{"formula": "ZnBe2S3", "sg": "Cc", "xc": "r²SCAN+rVV10", "mass density [g/cc]": 3.13, "signed distance to the hull of all other phases (positive above) [meV/atom]": 15, "E_coh per atom [eV/atom]": 4.25}
{"formula": "tungsten tetraboride", "sg": "P6₃/mmc, no. 194", "xc": "r²SCAN", "calculated band gap [eV]": 0.00}
{"formula": "B2 HfCo", "xc": "r²SCAN", "largest atom-resolved magnetic moment [μB]": 1.44, "saturation magnetization [T]": 0.35, "magnitude of the spin polarization at the Fermi level [%]": 63, "lowest energy among non-FM spin configurations, referenced to FM [meV per magnetic atom]": 34}
{"formula": "HfZr₂Ge₂(211) surface", "sg": "P4/mbm, no. 127", "xc": "r²SCAN+rVV10", "work function φ [eV]": 3.88}
{"formula": "chalcopyrite copper indium disulfide", "sg": "I4̄2d, no. 122", "experiment": "band gap 1.43 eV (chalcopyrite), band gap 1.5 eV (chalcopyrite, 298 K)", "xc": "HSE", "calculated minimum direct band gap [eV]": 1.20, "calculated band gap including spin-orbit coupling [eV]": 1.19}
{"formula": "V₂Mo₂O₁₁(101̄1) surface", "sg": "R3̄m, no. 166", "xc": "r²SCAN+U", "specific surface energy [J/m^2]": 0.06}
{"formula": "tetragonal triiron boride", "sg": "I4̄, no. 82", "experiment": "density 7.3 g/cm³ (tetragonal, theoretical density)", "xc": "r²SCAN", "mass density [g/cc]": 7.53, "signed distance to the hull of all other phases (positive above) [meV/atom]": 37, "E_coh per atom [eV/atom]": 5.19, "N(EF) [per eV per atom]": 0.50}
{"formula": "Pt₁₁InGe₂₄", "sg": "P2/m, no. 10", "xc": "r²SCAN", "mass density [g/cc]": 10.10, "signed distance to the hull of all other phases (positive above) [meV/atom]": 49, "E_coh per atom [eV/atom]": 4.66, "N(EF) [per eV per atom]": 0.34}
{"formula": "stannite Ag₂CdGeSe₄", "xc": "the study of doping limits (r²SCAN, against HSE06's band edges)", "n-type dopability limit below the conduction-band minimum (CBM) [eV]": -0.04, "p-type pinning energy relative to the VBM [eV]": 0.19}
{"formula": "hexagonal perovskite Ba₅Nb₄O₁₅", "xc": "r²SCAN", "mass density [g/cc]": 6.23, "signed distance to the hull of all other phases (positive above) [meV/atom]": -42, "E_coh per atom [eV/atom]": 6.46}
{"formula": "BaSr₃Zr₄O₁₂(100) surface", "sg": "I4mm, no. 107", "xc": "r²SCAN+rVV10", "remark": "from the mean of two faces 1.4 eV apart; the crystal distorts in a learned potential", "CBM depth below vacuum (semi-local functional) [eV]": 1.13, "IE (semilocal DFT) [eV]": 4.94}
{"formula": "tristrontium aluminate", "sg": "R3̄m, no. 166", "xc": "r²SCAN+rVV10", "B0 [GPa]": 107}
{"formula": "Sr₂InRuO₆", "sg": "C2/m, no. 12", "xc": "r²SCAN", "B0 [GPa]": 160}
{"formula": "RaPd₂Sb(101) surface", "sg": "Pnma, no. 62", "xc": "r²SCAN", "adsorption energy E_ads of H at the r2SCAN level [eV]": -0.70, "ΔE_ads(CO) at the r²SCAN level [eV]": -1.772, "atomic hydrogen adsorption energy minus CO adsorption energy from the r²SCAN meta-GGA [eV]": 1.07}
{"formula": "BaGeTeO₆", "sg": "P6̄c2, no. 188", "xc": "r²SCAN", "shear modulus G [GPa]": 48, "Young's modulus [GPa]": 124}
{"formula": "Bi5Cu4S10", "sg": "C2/m", "experiment": "volume 22.17 Å³/atom (diffraction)", "xc": "r²SCAN+rVV10", "mean atomic volume [Å3/atom]": 21.5}
{"formula": "ScPd₆Ga", "sg": "Cmmm, no. 65", "xc": "r²SCAN", "mean atomic volume [Å3/atom]": 15.2}
{"formula": "NiV₂Se₄", "sg": "P3̄m1, no. 164", "xc": "r²SCAN+rVV10", "largest atom-resolved magnetic moment [μB]": 1.27, "saturation magnetization [T]": 0.00, "magnitude of the spin polarization at the Fermi level [%]": 0.00, "lowest energy among non-FM spin configurations, referenced to FM [meV per magnetic atom]": -35}
{"formula": "CsCl-type ScIr(211) surface", "xc": "r²SCAN+rVV10", "specific surface energy [J/m^2]": 2.56}
{"formula": "AcBi₁₆Sc₁₅O₄₈", "sg": "R3, no. 146", "xc": "r²SCANh", "formation energy [eV/atom]": -2.51}
{"formula": "Cu2ZnSiTe3S", "sg": "Cm", "case": "Al on Si's site", "xc": "the study of a defect (r²SCAN, against HSE06's band edges)", "formation energy of the defect with the Fermi level at mid-gap, under growth conditions that favour it [eV]": 0.23, "defect formation energy at mid-gap on the lowest-energy site under the most favorable growth conditions [eV]": 0.23}
{"formula": "MoGe2", "sg": "Pnma", "case": "(102) surface", "xc": "r²SCAN", "work function φ [eV]": 4.47}
{"formula": "pyrite platinum dinitride", "case": "sulfur interstitial defect (Sᵢ)", "xc": "r²SCAN", "binding energy (BE) of one additional S atom [eV]": -8.20, "ΔV_rel(S_i) [Å3]": 22.7, "net cell magnetic moment change ΔM for one added S atom [μB]": 0.00}
{"formula": "Ca₂Si₅N₈(111̄) surface", "sg": "Cc, no. 9", "xc": "r²SCAN", "remark": "may be polar", "specific surface energy [J/m^2]": 2.17}